{"compound": "La2PtBi2", "space_group": "P63/mmc", "method": "SevenNet-l3i5 (machine-learned potential)", "remark": "without LO-TO splitting", "highest zone-center phonon [cm-1]": 137}
{"compound": "Al6Si5", "space_group": "R-3c", "method": "r2SCAN meta-GGA", "elastic Debye temperature [K]": 569.2}
{"compound": "BeCd4S5", "space_group": "I-4", "method": "r2SCAN meta-GGA", "volume [Å³/atom]": 23}
{"compound": "Ba3MgSr5", "space_group": "Imm2", "system": "under biaxial strain of +1.5% in the (010) plane", "method": "PET-OMat-S (machine-learned potential)", "energy relative to the unstrained cell [meV/atom]": 1.213, "mean in-plane stress, positive in tension [GPa]": 0.219}
{"compound": "C2H2N6O4", "space_group": "P21/c", "system": "at p = 4 GPa", "method": "rVV10", "volume [Å³/atom]": 9, "lab value": "C2H2N6O4 (P21/c) at ambient pressure: volume = 11.47 Å³/atom (293 K, diffraction)"}
{"compound": "La3FeAl2O9", "space_group": "Cmmm", "system": "+0.8% uniaxial strain along [010]", "method": "r2SCAN meta-GGA", "volume [Å³/atom]": 11}
{"compound": "Al2As4Ca2Sr", "space_group": "C2/m", "system": "under +2.25% shear between [001] and [010]", "method": "PET-MAD-S 1.6 (machine-learned potential)", "energy relative to the unstrained cell [meV/atom]": 0.824, "shear stress [GPa]": 0.444}
{"compound": "NiAs-type MgTe", "space_group": "P63/mmc", "method": "DFT-LDA", "hole mass (harmonic mean over directions) [m_e]": 0.283}